{"formula": "Zr6AlSiC4", "sg": "P-6m2", "xc": "PET-OMat-S (machine-learned potential)", "B0 [GPa]": 150}
{"formula": "Na₂Al₂SiPb", "sg": "#99", "xc": "PET-OMat-S (machine-learned potential)", "Voigt–Reuss–Hill shear modulus [GPa]": 13.25, "Hill-averaged Young's modulus [GPa]": 34.75, "c11 [GPa]": 48.82, "c12 [GPa]": 30.88, "c13 [GPa]": 18.95, "c33 [GPa]": 44.15}
{"formula": "ReMoS₄", "sg": "#8", "xc": "PBEsol", "density of states N(E) averaged over approximately EF ± 0.2 eV [states/eV per atom]": 0.441}
{"formula": "WS2", "case": "sheet", "xc": "HSE06@PBE", "calculated band gap [eV]": 2.48}
{"formula": "Bi₂SSeTe", "sg": "#160", "case": "R3m order with 100% unlike pairs", "xc": "HSE06", "calculated band gap [eV]": 0.53}
{"formula": "Co₈MoTaTi₂", "sg": "#156", "xc": "PET-OMat-S (machine-learned potential)", "remark": "without LO-TO splitting", "highest Γ-point phonon frequency [cm-1]": 370}
{"formula": "R-phase bismuth ferrite", "case": "+1.2% biaxial strain in the (0001) plane", "lab value": "unstrained BiFeO3 (R3c): ordered moment 3.8 μB (for Fe, approximate)", "xc": "WC", "hole eff. mass (directional harmonic avg.) [mₑ]": 2.951, "max. atomic spin moment ms [μ_B]": 3.578}
{"formula": "Pt2SSe3", "sg": "P-1", "xc": "PW91", "remark": "doubtful: it includes the strain energy of another functional's geometry", "ΔHf [eV/atom]": -0.35}
{"formula": "ordered W₀.₅Mo₀.₅OS", "sg": "#187", "case": "at 4 GPa", "xc": "PBE+D3(BJ)", "a-axis lattice constant [Å]": 2.951, "c-axis lattice parameter [Å]": 10.79, "mass per unit volume [g/cm^3]": 7.673, "nearest-neighbor distance averaged over all atoms [Å]": 2.222, "shortest S–X distance (X in the first shell) [Å]": 2.368, "longest S–X distance (X = first-shell neighbor) [Å]": 2.368}
{"formula": "rock-salt vanadium carbide", "sg": "#225", "xc": "PET-OMAD-S (machine-learned potential)", "vL (polycrystal) [km s⁻¹]": 9.306, "transverse acoustic velocity vT in polycrystalline form [km s⁻¹]": 5.431, "Debye characteristic temperature from elastic data [K]": 871.2}
{"formula": "Al₃Ga₂InAs₆", "sg": "#6", "xc": "r²SCAN", "mass per unit volume [g/cm^3]": 4.582, "nearest-neighbor distance averaged over all atoms [Å]": 2.464, "a-axis lattice constant [Å]": 7.032, "length of lattice vector b [Å]": 4.064, "c-axis lattice parameter [Å]": 9.953, "angle between the a and c axes of the conventional cell [°]": 90.01}
{"formula": "silver iodide (AgI)", "sg": "#225", "case": "+1.6% biaxial strain in the (001) plane", "lab value": "unstrained AgI (P6mm): volume 34.45 Å³/atom (diffraction)", "xc": "PBE+D3", "cell volume per atom [Å³ per atom]": 28.9}
{"formula": "PtRuZrSi₂", "sg": "#119", "xc": "PET-OMat-S (machine-learned potential)", "cell volume per atom [Å³ per atom]": 15.8}
{"formula": "ordered In₀.₂₅Ga₀.₅Al₀.₂₅Sb", "sg": "#8", "xc": "PBEsol", "ΔHf [eV/atom]": -0.08}
{"formula": "Co2Cu", "sg": "I4/mmm", "xc": "MACE-MPA-0 (machine-learned potential)", "cell volume per atom [Å³ per atom]": 11.3}
{"formula": "PbSrPCl", "case": "sheet", "xc": "PBEsol", "wavenumber of the lowest-lying optical phonon at the Brillouin zone centre (negative if imaginary) [cm-1]": 66.60}